* S2Se2SnTi in Pm: PBE+D3(BJ) mean density of states in a window of roughly ±0.2 eV centred on E_F 0.236 states/eV per atom
* lead selenide, (110) film, ca. 13 Å thick: r2SCAN+rVV10 conduction band minimum below the vacuum level 3.75 eV
* tantalum niobium silicide Ta2NbSi6 in C222: optB88-vdW mean density of states in a window of roughly ±0.4 eV centred on E_F 0.301 states/eV per atom
* cadmium iodide in R-3m, sheet, 3L: PBE+D3 IP 6.23 eV
* indium gallium selenide InGaSe2 in P3m1, sheet, 1-layer: DFT (LDA) calculated minimum direct band gap 1.493 eV
* Mg3S5SeZn3 in P3m1, neutral Zn(Mg) defect (site 3 of 3), 36-site supercell, all Δμ = 0 relative to the elemental phases: DFT-PBE E_f 1.25 eV
* Sr-Ca-Zr-Al compound SrCaZr2Al8 in Cm, neutral Al(i) defect, 36 atoms/cell: DFT-PBE mean density of states in a window of roughly ±0.4 eV centred on E_F 0.421 states/eV per atom
* Nb3S4Se4Ta in P3m1, neutral V(Nb) defect (site 1 of 3), 36 atoms/cell: r2SCAN+D3(BJ)-ATM (remark: doubtful) mean density of states in a window of roughly ±0.4 eV centred on E_F 0.551 states/eV per atom
* hafnium zirconium titanium silicide HfZrTi2Si4 in Pm, As(Si) defect (site 3 of 4), doped with 25% arsenic: DFT-r2SCAN mean density of states in a window of roughly ±0.4 eV centred on E_F 0.442 states/eV per atom
* MgCu2SnSe4 in C2/m: DFT-PBE mean density of states in a window of roughly ±0.2 eV centred on E_F 0.408 states/eV per atom
* BiSb3Te6 in Cm, sheet, 1-layer: PBEsol+D3 calculated minimum direct band gap 0.961 eV [experiment: bulk BiSb3Te6 (alloy, R-3m): band gap 0.17 eV (FTIR absorption edge)]
* Cs2AgGaCl6 in P-3m1, (11-20) surface, 7.4 Å film: DFT-PBE calculated VBM–CBM gap 2.50 eV
* In2NP(11-20) surface in R3m, film 7.6 angstroms in thickness: DFT-PBEsol conduction band minimum below the vacuum level 4.56 eV
* zinc mercury telluride ZnHgTe2 in P-4m2: PBE+D4 volume per atom 31.5 Å³/atom
* Mg-Al compound MgAl4 in C2/m: PET-OMAD-S (machine-learned potential) min. optical phonon freq. at Γ (imag. as negative) 140.9 cm-1
* indium gallium aluminum sulfide InGaAl2S6 in Pm: PET-OMat-S (machine-learned potential) enthalpy of formation -0.80 eV per atom
* TaMoS2Se2 in P-6m2, P substituting for S, 1 in 8: PBE+D3(BJ) a-axis length 3.295 Å, c-axis lattice parameter 12.21 Å, average bond length at the dopant site (3 nearest neighbors) 2.462 Å, per-atom volume change ΔV/V_0 -0.457 %
* AsCd2Cl in P3m1: DFT-PBEsol volume per atom 28.7 Å³/atom
* antifluorite rubidium telluride: PBE+D3(BJ) calculated largest spacing between adjacent energy levels near the Fermi level 1.968 eV, calculated ε(lowest unoccupied) − ε(highest occupied) 1.968 eV [experiment: Rb2Te (phase not stated): band gap 3.3 eV]
* gallium indium nitride GaIn3N4 in P-43m, neutral V(Ga) defect, 32-site supercell, all Δμ = 0 relative to the elemental phases: DFT-r2SCAN E_f 7.50 eV
* aluminum indium sulfide Al3In3S7 in Pm: DFT-PBEsol volume per atom 20.9 Å³/atom
* In2AlGaS6 in P1: DFT-PBEsol conduction-band effective mass 0.24 m0
* Ti-Au compound TiAu4 in I4/m: optB88-vdW (remark: doubtful) mean density of states in a window of roughly ±0.4 eV centred on E_F 0.483 states/eV per atom
* Ta in Im-3m, (110) surface, 4.6 Å film: optB88-vdW mean density of states in a window of roughly ±0.2 eV centred on E_F 1.452 states/eV per atom